According to HSE06, HfZrB4 (P6/mmm) (-3% biaxial strain in the (10-10) plane) has a volume of 10 Å³/atom.
At the r²SCAN level, hexagonal SrAuAs (P-6m2) (-1.2% biaxial strain in the (0001) plane) shows a volume of 25 Å³/atom.
According to r²SCAN, orthorhombic Cu2CdGeTe4 (Fmm2) has a volume of 29 Å³/atom.
At the rVV10 level, rhombohedral Fe2Sb3 (R-3c) (+0.75% biaxial strain in the (0001) plane) (remark: doubtful) shows a volume of 20 Å³/atom.
According to PBEsol, Pd (Fm-3m) (-0.75% biaxial strain in the (111) plane) has a volume of 14 Å³/atom. Experimentally, unstrained Pd (Fm-3m) has a volume of 14.71 Å³/atom (diffraction).
According to r²SCAN, orthorhombic Hf2Ir3Ni3 (Pmmm) (-0.75% biaxial strain in the (010) plane) has a volume of 14 Å³/atom.
At the HSE06 level, tetragonal YbLa2O4I (P4/mmm) (+2% biaxial strain in the (001) plane) shows a volume of 20 Å³/atom.
At the r²SCAN level, orthorhombic Ta3WAl12 (Immm) (+1% biaxial strain in the (001) plane) shows a volume of 16 Å³/atom.
At the rVV10 level, C4Cl3CoO4Ge (R3) shows a volume of 19 Å³/atom.
According to SevenNet-l3i5 (machine-learned potential), Ti5Co4Ag (P4/mmm) has a volume of 14 Å³/atom.
At the r²SCAN level, BaSrCo4P8 (P4/mmm) (+3% biaxial strain in the (001) plane) shows a volume of 17 Å³/atom.
At the PBEsol level, orthorhombic Sc2Ni2Zn (Immm) (at 4 GPa) shows a volume of 15 Å³/atom.
At the r²SCAN level, rhombohedral AgNi2AsO6 (R3) (no spin) shows a volume of 10 Å³/atom.
According to r²SCAN, orthorhombic YInIr2O7 (Imma) has a volume of 12 Å³/atom.
At the rVV10 level, tetragonal CBr4 (I-42m) (at 2 GPa) shows a volume of 25 Å³/atom. In experiments on CBr4 (C2/c) at ambient pressure, the volume is 31.88 Å³/atom (diffraction).
According to HSEsol, monoclinic Na3CrH6 (C2/m) has a volume of 11 Å³/atom.
At the LDA level, monoclinic SiSSe (P21/c) shows a volume of 23 Å³/atom.
According to rev-vdW-DF2, rhombohedral MgIn2Se4 (R-3m) has a volume of 28 Å³/atom.
At the r²SCAN level, trigonal Nb2CuCS2 (P3m1) shows a volume of 15 Å³/atom.
According to MACE-MPA-0 (machine-learned potential), BaPbNCl (Pmm2) (at 6 GPa) has a volume of 25 Å³/atom.
At the r2SCAN+D3(BJ) level, triclinic C28H14F2N4 (P-1) shows a volume of 11 Å³/atom.
At the PET-OMAD-S (machine-learned potential) level, rhombohedral NbVRu3Ge2 (R3m) shows a volume of 15 Å³/atom.
According to HSE06, orthorhombic ordered Sc0.2In0.6Al0.2N (Imm2) has a volume of 14 Å³/atom.
According to PET-OMat-S (machine-learned potential), Zr2CoGe (P21/m) (-0.5% biaxial strain in the (010) plane) has a volume of 18 Å³/atom.